Simulation summary

| crystal | symmetry | case | functional | theoretical bandgap [eV] | measured |
|---|---|---|---|---|---|
| MoPt4 | I4/m | - | PBEsol+DMFT | 0.00 | - |
| Li$_3$TaO$_4$ (lithium orthotantalate) | #12 | - | DFT-PBEsol | 2.64 | Li3TaO4 (alloy, Fm-3m): band gap 4.65 eV |
| lead copper oxide (Pb$_2$CuO$_4$) | #139 | - | hybrid DFT (HSE06) | 0.00 | - |
| CuZrGe | I4/mmm | on the lattice of CuTiGe | hybrid DFT (HSE06) | 0.00 | - |
| Mo2PdTe3Se3 | R3 | - | DFT (LDA) | 0.00 | - |
| intermetallic NbIr$_2$Al | #225 | - | DFT-PBEsol | 0.00 | - |
| titanium molybdenum rhenium sulfide (TiMoReS$_6$) | #8 | under 1.5 GPa | HSE06+D3(BJ) | 0.00 | - |
| Ga$_3$BP$_4$ | #160 | ε_[0001] = +1%, uniaxial | DFT (LDA) | 0.85 | - |
| intermetallic W$_4$Nb$_3$Mo | #8 | - | DFT (r2SCAN) | 0.00 | - |
| AlTaO$_4$ (aluminum tantalate) | #216 | lattice parameters set to AlVO$_4$ values | PBE0-1/3 | 8.09 | - |
| ZrSn2S4Se2 | Cm | +1.5% biaxial strain in the (010) plane, other dimensions held | DFT (LDA) | 0.31 | - |
| cadmium beryllium sulfide (CdBe$_2$S$_3$) | #119 | - | DFT (LDA) | 2.63 | - |
| SiSSe | #12 | (001) in-plane biaxial strain of -4.5%, no out-of-plane cell relaxation | HSE06+D3 | 3.25 | - |
| rubidium tin phosphide (RbSnP) | #156 | - | ωB97X | 5.24 | - |
| titanium niobium germanide (TiNbGe) | #139 | - | HSEsol | 0.00 | - |
| MgMoO4 | I41/amd | - | hybrid DFT (HSE06) | 5.20 | MgMoO4 (C2/m): band gap 4.97 eV (single crystal, optical absorption edge) |
| barium strontium tantalum oxide (Ba$_3$SrTa$_2$O$_9$) | #176 | - | hybrid DFT (HSE06) | 5.82 | - |
| magnesium zinc tungsten nitride (MgZn$_2$WN$_4$) | #121 | - | hybrid DFT (HSE06) | 3.59 | - |
| intermetallic YRhAuCd | #47 | - | DFT (r2SCAN) | 0.00 | - |
| barium cadmium oxide (BaCdO$_2$) | #166 | - | hybrid DFT (HSE06) | 2.94 | - |
| intermetallic Ta$_4$Nb$_3$ | #139 | - | DFT (r2SCAN) | 0.00 | - |
| BaSrI2Cl2 | R3m | - | HSE12 | 5.82 | - |
| Zn$_2$STe | #160 | - | DSH | 1.70 | ZnS0.5Te0.5 (alloy): band gap 2.36 eV |
| Sr4Ir4AlGaSi2 | I4mm | - | HISS | 0.00 | - |